DFT results

orthorhombic NaBi₃O₄Br₂ [Amm2, #38] by HSE06 => volume 19.7 Å³ per atom
SrCu2B2O6 [I4/mcm] by HSE06 (remark: not the ground state) => lattice constant a 9.019 Å, lattice constant c 6.761 Å [experimental value: a = 9.001, c = 6.655 Å (diffraction)]
hexagonal CaCuBi [P-62m, #189] by vdW-DF3-opt1 => density of states within about 0.2 eV of the Fermi level 0.056 states/eV per atom
CdZnPb2As4 [I-4] by r2SCAN => volume 28.3 Å³ per atom
tetragonal YbPb [P4/mmm, #123] by r2SCAN+D3(BJ) (remark: doubtful) => density of states within about 0.4 eV of the Fermi level 0.370 states/eV per atom
orthorhombic TaRh [Pmma, #51] by PBEsol => density of states within about 0.4 eV of the Fermi level 0.814 states/eV per atom
orthorhombic Sc₃RhGaAl₂Sn₂ [Amm2, #38], (010) slab, 12.0 Å thick film by r2SCAN+rVV10 => density of states within about 0.2 eV of the Fermi level 0.447 states/eV per atom
WIr2Ga [P4/mmm] by MS-PBEl => density of states within about 0.2 eV of the Fermi level 0.347 states/eV per atom, mean Fermi velocity 6.937 10⁵ m/s
CeRuSn [C2/m], (001) surface, 14.4 Å film by r2SCAN+rVV10 => work function 4.20 eV
Sr₂Ag₆Sn, (10-10)-oriented film, approximately 10 Å thick, indexed in the unit cell of the ordered structure by r2SCAN => work function 2.85 eV
Y3Co2Ni [P4/mmm], (110) surface, 9.4 Å film by WC => net magnetic moment 0.13 μB per atom
delta′-NbN [P63/mmc], La substituting for Nb, 1 in 18 by PBEsol => density of states within about 0.4 eV of the Fermi level 0.268 states/eV per atom
tetragonal SiS2 [I-42d], Re substituting for Si, 1 in 8 by r2SCAN => lattice constant a 5.563 Å, lattice constant c 8.843 Å, mean distance from the doped site to its 4 nearest neighbours 2.236 Å, change in volume per atom 2.380 %
rhombohedral AuCoO₂ [R-3m, #166] by r2SCAN+rVV10 => theoretical smallest direct gap 1.417 eV
CaAu3Zn3 [P63/m], (0001) surface, 4.2 Å film by PBEsol (remark: doubtful) => density of states within about 0.2 eV of the Fermi level 0.279 states/eV per atom
InGaBi2 [C2/m], (110) surface, 12.8 Å film by HSE12s (remark: doubtful) => density of states within about 0.2 eV of the Fermi level 0.348 states/eV per atom
monoclinic Ga₄AlN₃P₂ [C2, #5], zinc-on-gallium substitution (4-fold site), 1 out of 12 by WC => net spin moment of the cell 0.915 μB, largest spin moment on one atom 0.285 μB
SrPt2Si [P6222] by PBEsol => bulk modulus 124 GPa
triclinic ZrSn₃Se₈ [P-1, #2], chlorine-on-selenium substitution (site 1 of 4), 1 out of 16 by r2SCAN+rVV10 => substitution energy -1.29 eV
hexagonal SrAg₃Al₂ [P6/mmm, #191], indium-on-silver substitution, 1 out of 18 by vdW-DF2 => density of states within about 0.4 eV of the Fermi level 0.483 states/eV per atom
Ni3Sb [Pm-3m], (111) surface, 6.4 Å film by TM => work function 4.63 eV
monoclinic AuGa₅Te₈ [C2, #5], bromine-on-tellurium substitution (site 2 of 4), 1 out of 16 by PBEsol (remark: doubtful) => substitution energy -0.17 eV
monoclinic AsOF [P2₁, #4], selenium-on-oxygen substitution, 8.33% Se-doped by rVV10 => lattice constant a 4.084 Å, lattice constant b 4.579 Å, lattice constant c 5.528 Å, mean distance from the doped site to its 2 nearest neighbours 2.457 Å, change in volume per atom 3.705 %
rhombohedral KPtF₆ [R-3, #148], (11-20) slab, 7.4 Å thick film by N12 => work function 8.56 eV
monoclinic CdI₃ [C2, #5] by PBEsol => theoretical widest gap near the Fermi level 1.908 eV, theoretical gap between filled and empty levels 1.908 eV
HfTi5Nb2N8 [I4/mmm], Mo substituting for Ti (site 1 of 2), 1 in 10 by r2SCAN-L => density of states within about 0.4 eV of the Fermi level 0.446 states/eV per atom
rhombohedral GeBi₂Te₄ [R-3m, #166], platinum-on-germanium substitution, 1 out of 4 by ωB97X => net spin moment of the cell 1.997 μB, largest spin moment on one atom 0.854 μB
hexagonal HfZrMoN₃ [P6₃mc, #186], tin-on-molybdenum substitution, 1 out of 8 by r2SCAN => density of states within about 0.4 eV of the Fermi level 0.446 states/eV per atom
tetragonal CsCu₄S₃ [P4/mmm, #123], neutral cesium vacancy defect, 32-site supercell by r2SCAN => mean outward shift of the defect site's first shell of neighbours -0.003 Å, largest shift of a host atom 0.042 Å
triclinic PbSn₂ZnS₄ [P1, #1], gallium-on-zinc substitution, 1 out of 4 by r2SCAN+rVV10 => substitution energy 0.86 eV
trigonal AlGeO₃ [P-31m, #162], (10-10) slab, 12.6 Å thick film by MS-PBEl => theoretical smallest direct gap 3.570 eV
triclinic W₄Sn₂Te₇SSe₄ [P1, #1] by r2SCAN+rVV10 (remark: doubtful: it includes the strain energy of another functional's geometry) => formation energy -0.13 eV per atom